GaHfNi₂ [P6₃/mmc] was studied in r2SCAN, where its nearest neighbours (Ni–Ga) equals 2.43 Å and its nearest neighbours (Ni–Hf) equals 2.68 Å.

AgCu₂Se₄Si [I4̄2m] was studied in r2SCAN, where its absorption of a small sphere in water (400 to 700 nm) equals 3.2 μm²/μm³ and its absorption of a small sphere in water (700 to 1350 nm) equals 16 μm²/μm³.

Within r2SCAN, MnOSeSr [P2₁/m] is found to have a largest spin moment within a sphere of 3.58 μB.

CuMgPd [Cm] was studied in r2SCAN, where its nearest neighbours (Cu–Cu) equals 2.58 Å, its nearest neighbours (Mg–Cu) equals 2.62 Å and its nearest neighbours (Pd–Cu) equals 2.62 Å.

Ba₃ScTe₈Y₃ [R3̄m] was studied in r2SCAN+rVV10, where its interband ε2 (0.5 eV) equals 5.6, its interband ε2 (0.75 eV) equals 2.4, its interband ε2 (1 eV) equals 0.68, its interband ε2 (1.25 eV) equals 0.62, its interband ε2 (1.5 eV) equals 0.70 and its interband ε2 (2 eV) equals 0.82.

Within r2SCAN+U, FeO₈RbRu₂ [C2/m] is found to have a field gradient Vzz (Ru) of 5.29 ×10²¹ V/m², a field gradient's asymmetry (Ru) of 0.37, a quadrupole coupling size (Ru) of 58.9 MHz and a highest NQR line (Ru) of 17.2 MHz.

Within r2SCAN+rVV10, O₅PtSe₂ [C2/c] is found to have an elastic constant (C46) of -0.2 GPa.

Within r2SCAN, AgAu₁₂Zn₃ [P4/mmm] is found to have a states at Fermi level with spin-orbit coupling of 0.32 per eV per atom.

Ta₅TiW₂ [I4/mmm] was studied in r2SCAN (remark: metallic, and in good metals electrons carry most of the heat), where its bulk over shear modulus equals 3.81, its longitudinal sound speed equals 4.22 km/s, its transverse sound speed equals 1.86 km/s, its mean sound speed equals 2.10 km/s, its Debye temperature equals 242 K and its minimum lattice thermal conductivity equals 0.66 W/(m K).

Within r2SCAN, AgGa₂Y₂ [P4/mbm] is found to have a mean Bader basin volume (Y) of 17.1 Å³, a mean Bader basin volume (Ag) of 27.3 Å³ and a mean Bader basin volume (Ga) of 24.1 Å³.

Ra4SrH10 [R-3m] was studied in r2SCAN, where its formation energy equals -0.51 eV/atom.

Mg2CrTa2O8 [P-1] was studied in r2SCAN+U, where its nearest neighbours (Ta–O) equals 1.82 Å, its nearest neighbours (Mg–O) equals 1.98 Å and its nearest neighbours (Cr–O) equals 2.00 Å.

H₃KNO₃P [P2₁/c] was studied in HSE06, where its calculated least direct gap equals 6.56 eV and its calculated band gap with spin-orbit coupling equals 6.52 eV.

Within HSE06, CsGaPu2Cl8 [P2/m] is found to have a calculated band gap of 3.12 eV.

InIr₂Nb₂ [P4/mbm] was studied in r2SCAN, where its mean Bader basin volume (Nb) equals 13.2 Å³, its mean Bader basin volume (Ir) equals 20.6 Å³ and its mean Bader basin volume (In) equals 19.7 Å³.

Cs₂PTl [Imm2] was studied in r2SCAN+rVV10, where its electron density of states mass equals 1.4 m_e, its effective density of conduction states at 300 K equals 4.3e+19 per cm³, its distance to the next conduction band equals 0.96 eV, its hole mass equals 1.6 m_e, its hole density of states mass equals 4.1 m_e and its effective density of valence states at 300 K equals 2.1e+20 per cm³.

Within HSE06, K₃Pa₂RbSe₆ [C2/m] is found to have a calculated band gap of 2.20 eV.

Na₃Nd₂PmTe₆ [C2/m] was studied in r2SCAN+rVV10 shifted to the HSE06 gap, where its refractive index at 589 nm (perpendicular to the ab plane) equals 2.83, its refractive index at 589 nm (along a) equals 3.16 and its refractive index at 589 nm (along b) equals 3.16.

Within r2SCAN, Mn₂ScSn₂ [I4/mmm] is found to have a plasma frequency of 3.58 eV, a rms Fermi velocity of 5.02 ×10⁵ m/s, a resistivity times mean free path of 22.1 ×10⁻¹⁶ Ω m², a lowest plasma frequency of 3.34 eV, a highest plasma frequency of 4.01 eV and a resistivity times mean free path along best axis of 17.0 ×10⁻¹⁶ Ω m².

KNaFeO3 [C2/c] was studied in r2SCAN+U, where its formation energy equals -1.65 eV/atom.

Mn2O3 [C2/c] was studied in HSE06, where its sizes of the largest moments within atomic spheres (Mn) equals 3.28 μB. As measured, Mn2O3 (Pbca) has an ordered moment of 4.2 μB (for Mn, 2 K, neutron powder diffraction).

Mo₂RuV₃ [Cmmm] was studied in r2SCAN, where its states at the Fermi level per eV per atom of its element (V 3d) equals 0.45, its states at the Fermi level per eV per atom of its element (Mo 4d) equals 0.53 and its states at the Fermi level per eV per atom of its element (Ru 4d) equals 0.40.

Er5Pt2Bi [I4/mcm] was studied in r2SCAN, where its mean Bader basin volume (Er) equals 19.1 Å³, its mean Bader basin volume (Pt) equals 31.8 Å³ and its mean Bader basin volume (Bi) equals 42.1 Å³.

HfRuC [P-62m] was studied in r2SCAN, where its formation energy equals -0.34 eV/atom.